First-principles data

[DFT (LDA)] AlNb2C MAX phase: density of states within about 0.4 eV of the Fermi level = 0.387 states/eV per atom
[PBE+D3(BJ)] CdI2-type vanadium ditelluride, sheet, 2L: net magnetic moment = 0.2 μB/atom
[DFT-HSE06] LuLa2Cs3S6 in C2/m: theoretical band gap = 3.2 eV
[DFT (LDA)] W2MoS3Se3, P substituting for Se (site 3 of 3) in a sheet, 16.7% P (remark: doubtful): work function = 5.7 eV
[DFT-PBE] rutile MgF2 in P42/mnm: theoretical widest gap near the Fermi level = 6.852 eV, theoretical gap between filled and empty levels = 6.852 eV; vs observed: optical gap 11.8 eV (single crystal)
[DFT (LDA)] Na2TaNbO6 in C2, Hg substituting for Na (site 2 of 2), 25% Hg: net spin moment of the cell = 0.989 μB, largest spin moment on one atom = 0.436 μB
[MACE-MPA-0 (machine-learned potential)] ordered Hf0.25Zr0.75O2 in Pmm2, neutral O vacancy defect (Vac_O) (site 2 of 6), pure-element reservoirs, 24-atom supercell: formation energy = 5.8 eV
[DFT-PBEsol] ordered In0.4Ga0.4Al0.2As in Imm2: volume = 25 Å³/atom
[LDA (VWN)] BiSbSeTe2 in R3m, sheet, 1-layer: theoretical smallest direct gap = 1.027 eV
[DFT (LDA)] Cs2MnTe2 in C2/c, neutral H interstitial, 30-atom cell: theoretical widest gap near the Fermi level = 1.282 eV, theoretical gap between filled and empty levels = 1.282 eV
[DFT-PBEsol] Sn3Au3PdIn in Pm: formation energy = -0.2 eV/atom
[MACE-MPA-0 (machine-learned potential)] SnGeSb2TeSe4 in Cm (remark: doubtful: the cell and its end members may not have kept one structure): energy of mixing from SnGeSb2Te5 and SnGeSb2Se5 in the Cm structure = 11.77 meV/atom
[DFT-r2SCAN] ordered Si0.5Ge0.5O2(110) slab in I4_1md, 6.5 Å slab: ionization energy = 8.9 eV
[DFT-PBEsol] YGaPb in P-62m, (10-10) surface, 13.3 Å film: surface energy = 0.9 J/m2
[DFT-PBE] In4PAs3 in Cmm2, neutral In vacancy (site 4 of 4), 32-atom cell, from the pure elements (remark: doubtful): formation energy = 3.5 eV
[DFT-PBE] AlPt, (110) film, ~13 Å thick: work function = 4.9 eV
[SCAN] ReNbSi in P-62m, Ge replacing Si (Ge_Si) (6-fold site), 16.7% Ge doping: density of states within about 0.4 eV of the Fermi level = 0.567 states/eV per atom
[PBE+D3(BJ)] SnSSe in P3m1, sheet, 5L: mean distance to the nearest neighbour = 2.644 Å, height between the outermost atoms = 26.77 Å, mean spacing of the layers = 5.921 Å
[DFT-PBEsol] rock-salt rubidium hydride: theoretical band gap = 2.7 eV; vs observed: optical gap 4.91 eV (at an unstated temperature, by optical transmission)
[DFT-PBEsol] CsCl-type LiPd in Pm-3m, (110) surface, 8.3 Å film: density of states within about 0.2 eV of the Fermi level = 0.377 states/eV per atom
[DFT-HSE06] ordered AlSe0.5S0.5 in R3m, neutral Al vacancy defect (Vac_Al) (site 1 of 4), 32 atoms/cell: theoretical gap between filled and empty levels = 0.000 eV
[DFT-PBE] O3-potassium chromium disulfide, neutral S vacancy defect (Vac_S), 28 atoms/cell: net spin moment of the cell = 23 μB, largest spin moment on one atom = 3.271 μB
[DFT-PBEsol] palladium(110) slab in Fm-3m, 21.9 Å slab: mean distance to the nearest neighbour = 2.712 Å, distance between the film's outermost nuclei = 20.39 Å, shortest distance between two atoms = 2.666 Å
[PBE+D3(BJ)] platinum disulfide in P-3m1, sheet, 2L: cleavage energy = 0.6 J/m2
[HSE06@PBE] ordered WSe1.5Te0.5 in C2/m, sheet, 2L: ionization energy = 4.7 eV
[DFT-PBE] Ge2SiN4 in Cc, In replacing Ge (In_Ge) (site 1 of 2), 1 out of 8 (remark: doubtful): substitution energy = 2.0 eV
[DFT-PBE] AlGaNAs(11-20) slab in R3m, 3.5 Å slab: mean distance to the nearest neighbour = 1.983 Å, distance between the film's outermost nuclei = 2.888 Å, shortest distance between two atoms = 1.808 Å
[DFT-PBE] CoFe, (100) film, about 8 Å thick, with Mn for the outermost Fe: mean distance to the nearest neighbour = 2.408 Å, height between the outermost atoms = 7.461 Å, distance from a replaced site to the nearest atom of the rest of the film = 2.536 Å
[WC] Be2CaCS in P3m1: theoretical band gap = 1.2 eV
[PBE+D3(BJ)] YLaO2I2 in Imma: volume = 25 Å³/atom
[PBE+rVV10L] Mn3FeRu2As3 in Amm2: density of states within about 0.4 eV of the Fermi level = 0.569 states/eV per atom, spin polarisation near the Fermi level = -33.62 %, largest spin moment on one atom = 3.412 μB
[rev-vdW-DF2] Cr3Ag2Se5STe in P31m (remark: doubtful: it includes the strain energy of another functional's geometry): formation energy = -0.3 eV/atom